When Ag2CdSe4 in I41/a (at 6 GPa) is calculated with DFT (LDA), the volume is 19.9 Å³/atom.
We ran DFT-r2SCAN on AlGa3SbAs3 in No. 38 (remark: doubtful: the gap is so narrow that the bands may be inverted) and found that its hole mass (harmonic mean over directions) is 0.093 m_e.
We ran DFT-PBEsol on Al5In2As4P3 in No. 160 (remark: without LO-TO splitting) and found that its top optical phonon is 434 cm-1.
We ran AM05 on ScRhAu2 in P4/mmm (-3% uniaxial strain along [110]) (remark: doubtful) and found that its energy relative to the unstrained cell is 9.348 meV/atom.
When trilithium phosphate in No. 215 is calculated with DFT-HSE06, the volume is 15.3 Å³/atom. When Li3PO4 (Pnma) is measured, the volume is 9.83 Å³/atom (diffraction).
When Nb2W2Ge3Si5 in No. 99 is calculated with vdW-DF3-opt1, the calculated band gap is 0.00 eV.
We ran HISS on PtAgCuAl in P42/mmc and found that its density of states within about 0.2 eV of the Fermi level is 0.310 states/eV per atom.
We ran B3PW91 on GaBNAs in No. 187 (-0.5% biaxial strain in the (0001) plane) and found that its calculated smallest direct gap is 1.063 eV.
We ran DFT-PBEsol on CaAuBi in P63mc (on the lattice of CaAuSb) and found that its lowest optical phonon at the zone centre (negative if imaginary) is 55.00 cm⁻¹.
When Cd2Tl3Cl7 in No. 139 is calculated with DFT-HSE06, the volume is 30.0 Å³/atom.
When WScO4 in No. 65 is calculated with DFT-PBEsol, the density is 7.049 g/cm³, the mean distance to the nearest neighbour is 1.969 Å, the lattice constant a is 6.653 Å, the lattice constant b is 6.946 Å, the lattice constant c is 2.985 Å and the mean distance from the Sc site to its 6 nearest neighbours is 2.079 Å.
We ran WC on TaLaCa2O6 in No. 148 (at 20 GPa) and found that its calculated smallest direct gap is 3.916 eV.
We ran PET-OMat-S (machine-learned potential) on Cd2BeSe3 in No. 156 (remark: without LO-TO splitting) and found that its top optical phonon is 526 cm-1.
We ran mBEEF on NbZr2TiN4 in Pmm2 (on the lattice of HfZr2TiN4) and found that its density of states within about 0.2 eV of the Fermi level is 0.369 states/eV per atom.
When CdNaCsTe2 in No. 119 is calculated with DFT-HSE06, the calculated band gap is 1.98 eV.
We ran MACE-MPA-0 (machine-learned potential) on Hg5CdS2Se4 in No. 1 and found that its energy of formation is -0.26 eV/atom.
We ran DFT-r2SCAN on Cd5SSe4 in No. 82 and found that its volume is 28.1 Å³/atom.
When V4FeMo3 in Fmmm is calculated with HISS, the density of states within about 0.2 eV of the Fermi level is 0.455 states/eV per atom.
We ran DFT-r2SCAN on Sc2CSe in No. 194 and found that its energy of formation is -1.43 eV/atom.
We ran DFT-HSE06 on LiAgCdSiSe3Te in P1 (remark: without LO-TO splitting) and found that its top optical phonon is 423 cm-1.
When Zr2BTe in No. 194 is calculated with TM, the density of states within about 0.2 eV of the Fermi level is 0.509 states/eV per atom.
When SrCa3Ge2O8 in Pm is calculated with DFT-r2SCAN (remark: without LO-TO splitting), the top optical phonon is 684 cm-1.
When Zn2HgCdSe4 in No. 156 is calculated with PET-OMat-S (machine-learned potential), the lowest optical phonon at the zone centre (negative if imaginary) is 23.75 cm⁻¹.
We ran DFT-PBEsol on lithium zinc arsenide in No. 129 and found that its bulk modulus is 48 GPa.
When CrV in No. 221 is calculated with PET-OMAD-S (machine-learned potential), the shear modulus (Hill average) is 36.66 GPa, the Young's modulus (Hill average) is 103.9 GPa, the highest zone-centre vibration of the computed cell is 321.9 cm⁻¹, the energy of mixing from V and Cr in the Im-3m structure is -98.47 meV/atom, the Poisson's ratio (Hill average) is 0.417 and the longitudinal speed of sound in a polycrystal is 5.994 km/s.
We ran r2SCAN+D3(BJ) on 1T-hafnium disulphide in No. 164 (+2.4% uniaxial strain along [1-100]) and found that its energy relative to the unstrained cell is 5.544 meV/atom and its uniaxial stress, positive in tension is 3.410 GPa.
We ran DFT-PBEsol on PdP2O6 in No. 53 (+1.5% uniaxial strain along [100]) and found that its energy relative to the unstrained cell is 1.034 meV/atom and its uniaxial stress, positive in tension is 1.640 GPa.
When PtSnS2Se2 in No. 164 is calculated with rVV10, the elastic constant C33 is 32.07 GPa, the elastic constant C44 is 13.70 GPa and the Poisson's ratio (Hill average) is 0.289.
We ran DFT-r2SCAN on VTlCs2Se4 in No. 121 (at 0.5 GPa) (remark: without LO-TO splitting) and found that its top optical phonon is 382 cm-1.
When Zn3Hg3S4Te2 in No. 8 is calculated with PET-OMat-S (machine-learned potential), the shear modulus (Hill average) is 18.85 GPa, the Young's modulus (Hill average) is 50.04 GPa, the highest zone-centre vibration of the computed cell is 284.3 cm⁻¹, the Poisson's ratio (Hill average) is 0.327, the longitudinal speed of sound in a polycrystal is 3.453 km/s and the transverse speed of sound in a polycrystal is 1.750 km/s.
We ran DFT-PBEsol on Zn4Hg2Se3Te3 in No. 156 and found that its lowest optical phonon at the zone centre (negative if imaginary) is 18.19 cm⁻¹.
We ran DFT-r2SCAN on Cu3TlO2 in No. 3 (at 20 GPa) and found that its volume is 11.8 Å³/atom.